Calculated properties

ordered HgSe0.25S0.75 (space group Pmm2, No. 25) by LDA (remark: doubtful: it includes the strain energy of another functional's geometry) => formation energy from the elements -0.3 eV per atom
Cd3SSe2 (space group Imm2), (100) surface, 4.3 Å film by HSE06@PBE => calculated band gap 2.8 eV
TiGeSi (space group F222, No. 22), Sn_{Si} center, 1 of 12 replaced by MACE-MPA-0 (machine-learned potential) => substitution energy E_sub 0.9 eV
KCu3S2 (space group C2/m), (100) surface, 13.2 Å film by PBEsol => VBM depth below vacuum 3.4 eV
Y2Sc5InN8 (space group Cmmm) by PET-OMat-S (machine-learned potential) => modulus of rigidity (Hill average) 120.9 GPa, E_Hill 295.1 GPa, Poisson's ratio (Voigt–Reuss–Hill average) 0.220
Fe2BaPAs(1 0 0) (space group I4mm, No. 107), 7.7 Å thick layer by PET-OMat-S (machine-learned potential) => surface energy 1.1 J/m2
SnSrS2(0 1 0) (space group P2_1/c, No. 14), 17.5 Å thick layer by PET-OMat-S (machine-learned potential) => surface energy 0.2 J/m2
CoCl2, 2D sheet by PBE => cell parameter a 3.551 angstrom, thickness t measured between outermost atomic centres 2.649 angstrom
PdIn (space group Pm-3m), (110) surface, 6.9 Å film by SevenNet-l3i5 (machine-learned potential) => surface energy 0.5 J/m2
Bi2Sb2S3Te2Se (space group Cm, No. 8), 2D sheet, 1 monolayer by PBE+D3(BJ) (remark: doubtful) => electron affinity χ 4.3 eV
Ni4Mo (space group I4/m, No. 87) by WC => average DOS within approximately ±0.2 eV of the Fermi level 1.070 states/eV per atom
GeBi3SbTe7 (space group P3m1, No. 156), As_{Te} center (site 7 of 7), with 14.3% arsenic by r²SCAN+rVV10 => cell parameter a 4.271 angstrom, unit-cell edge length c 23.62 angstrom, average distance from the dopant site to its 3 nearest neighbors 2.850 angstrom, ΔV_atom/V_atom -6.146 %
Y3Al2 (space group P42/mnm), (100) surface, 12.4 Å film by SevenNet-0 (machine-learned potential) => surface energy 0.9 J/m2
C (space group R-3m, No. 166), 2D sheet, thickness of 3 layers by LDA (remark: doubtful) => work function 4.5 eV [experiment: C (graphene monolayer, P63/mmc): work function 4.4 eV (monolayer, UPS)]
ordered Ga0.5Al0.5Sb (space group P3m1, No. 156) by PET-OMat-S (machine-learned potential) => atomic volume 30 A^3/atom
ordered Hf0.5Zr0.5O2 (space group P-42_1m, No. 113), neutral V_{Zr} center, 24-atom supercell, referenced to the pure elements by LDA (remark: doubtful: it includes the strain energy of another functional's geometry) => defect formation enthalpy ΔHf 17.5 eV
TaWMo2P4 (space group Pmm2) by r2SCAN => formation energy from the elements -0.7 eV per atom
Zn3MgGe4O12 (space group C2, No. 5) by LDA+U (remark: doubtful: it includes the strain energy of another functional's geometry) => E_mix (ref. MgGeO3 and ZnGeO3, both C2/c) 0.400 meV/atom
CuLaOS(1 0 0) (space group P4/nmm, No. 129), 8.0 Å thick layer by r²SCAN+D4 => electron affinity χ 2.2 eV
scheelite SrWO4 (space group I41/a), neutral W vacancy, 24-atom cell, from the pure elements by PBE (remark: doubtful: it includes the strain energy of another functional's geometry) => defect formation enthalpy ΔHf 17.1 eV
OsCoSb4 (space group P2/m), (110) surface, 5.6 Å film by PBE (remark: doubtful: it includes the strain energy of another functional's geometry) => surface energy 0.6 J/m2
Al4CuPt(1 0 0) (space group I422, No. 97), 12.1 Å thick layer by LDA => average DOS within approximately ±0.2 eV of the Fermi level 0.401 states/eV per atom
Mo2W2Se6TeS, 2D sheet by PBE (remark: doubtful) => VBM depth below vacuum 5.2 eV
Nb2W2CN3 (space group Pm), Ti substituting for W (next to 2 C and 4 N), 1 in 6 by PBEsol => substitution energy E_sub -2.6 eV
ScAu2 (space group I4/mmm), (100) surface, 5.3 Å film by PBEsol => surface energy 1.8 J/m2
antifluorite Li2Se(1 1 0), 8.5 Å thick layer by r2SCAN => VBM depth below vacuum 5.5 eV
B1 BaTe(1 1 0), 14.8 Å thick layer by PBEsol => VBM depth below vacuum 4.0 eV [experiment: BaTe (cubic, Fm-3m): ionisation energy 4.8 eV (298 K, photoelectric threshold)]
In2O3(0 1 0) (space group Pbcn, No. 60), 5.6 Å thick layer by PBE => VBM depth below vacuum 6.3 eV [experiment: In2O3 (Ia-3): ionisation energy 8.15 eV]
ScZrGa2Ge2 (space group Amm2), (010) surface, 9.7 Å film by PET-OMAD-S (machine-learned potential) => surface energy 1.3 J/m2
marcasite-type FeSe2(0 1 0), 8.7 Å thick layer by r²SCAN+rVV10 (remark: doubtful) => VBM depth below vacuum 5.1 eV
wurtzite AlP(11-20), 5.8 Å thick layer by r²SCAN+D3(BJ) => electron affinity χ 4.4 eV
Al6MoTi (space group C2/m, No. 12), vanadium replacing molybdenum, 1 of 6 replaced by PET-OMat-S (machine-learned potential) => substitution energy E_sub 0.1 eV